HfVTi2O8 in Cmm2 (+0.5% biaxial strain in the (100) plane) was studied in LAK, where its magnetic moment per atom equals 0.08 Bohr magnetons per atom. Within PBEsol, Ba5Bi3 in P63/mcm (+2% axial strain in the [1-100] direction) is found to have a cell volume per atom of 43.9 Å³ per atom. MgZn3Se4 in P3m1 was studied in PBE, where its cell volume per atom equals 24.4 Å³ per atom. Within PBEsol, Li6MnO4 in P63mc is found to have a largest on-site spin moment of 3.462 μB. Experiment gives HfO2 (PbCl2 type, Pnma) a bulk modulus of 340 GPa. HfO2 (hafnium dioxide) in I4/m was studied in PBEsol, where its bulk elastic modulus equals 110 GPa. In experiments on W (Im-3m), the bulk modulus is 299 GPa (single crystal, from elastic constants). Within PBEsol, W in Im-3m is found to have a bulk elastic modulus of 325 GPa. Ir2RhAl3 in P4/mmm was studied in PBE, where its lowest zone-centre optic mode frequency (negative when imaginary) equals 89.69 cm^-1. Within SevenNet-0 (machine-learned potential), 4H-ZnS in P63mc (+1.2% biaxial strain in the (0001) plane) is found to have an energy relative to the unstrained structure of 2.493 meV atom⁻¹ and an average in-plane stress (tensile positive) of 1.618 GPa. RuNiSi2 in P21 (biaxially strained by +0.8% in the (100) plane) was studied in PET-OMat-S (machine-learned potential), where its energy relative to the unstrained structure equals 1.722 meV atom⁻¹ and its average in-plane stress (tensile positive) equals 2.666 GPa. An isolated sheet of TiSe2 (titanium(IV) selenide) was studied in LDA, where its work function equals 5.66 eV. Within PBE, SrSnTi2O6 in Fm-3m is found to have a cell volume per atom of 12.3 Å³ per atom. Within PBEsol, LiSi2 in P-3m1 (remark: doubtful) is found to have a unit-cell edge length c of 4.326 Å. Within PET-OMat-S (machine-learned potential), ordered CdS0.25Se0.75 in P3m1 is found to have a formation enthalpy of -0.63 eV atom⁻¹. Within PBE, Mg2PbP2 in P-4m2 is found to have a formation enthalpy of -0.27 eV atom⁻¹. As measured, PdSe (P42/mbc) has a volume of 19.50 Å³/atom (153 K, diffraction). PdSe (palladium monoselenide) in Fm-3m was studied in SevenNet-l3i5 (machine-learned potential), where its cell volume per atom equals 18.9 Å³ per atom. Within PBE, an isolated sheet of GeSe2 (germanium(IV) selenide) is found to have a work function of 5.64 eV. As measured, Si0.5Ge0.5 (alloy, amorphous) has an optical gap of 1.43 eV (film, hydrogenated a-Si,Ge:H, about 50 at.% Ge, magnetron sputtered, Tauc plot). Within GW (G₀W₀@PBEsol), zinc blende Si0.5Ge0.5 in F-43m (biaxially strained by +2.4% in the (110) plane) is found to have a calculated band gap of 0.79 eV. A sheet of MnNiCl4 (on the lattice of CdNiCl4) was studied in HSE06, where its conduction band minimum below the vacuum level equals 4.04 eV. NbReS2Se2 in R3m (biaxially strained by +1% in the (0001) plane) was studied in PBE+D3(BJ), where its cell volume per atom equals 18.9 Å³ per atom. Within PBEsol, MgZnSe2 in P-4m2 (-0.5% biaxial strain in the (100) plane) is found to have a mh* (harmonic average over directions) of 0.335 m_e. CuCd4As3 in P-6m2 was studied in vdW-DF-cx (remark: doubtful: it includes the strain energy of another functional's geometry), where its formation enthalpy equals 0.14 eV atom⁻¹. Ti2P2As3I3 in Cm (-3% axial strain in the [010] direction) was studied in PBE+D3(BJ), where its distance from arsenic to the furthest atom in its first coordination sphere equals 2.764 Å and its ⟨ε⊥⟩ equals 1.003 %. In experiments on unstrained ZrO2 (monoclinic, P21/c), the smallest direct gap is 5.3 eV (electron energy loss spectroscopy). polar orthorhombic zirconium oxide (biaxially strained by -1% in the (001) plane) was studied in LDA, where its calculated direct band gap equals 3.876 eV. Within HSE03, ordered Ge0.75Si0.25O2 in Cc is found to have a calculated band gap of 3.50 eV.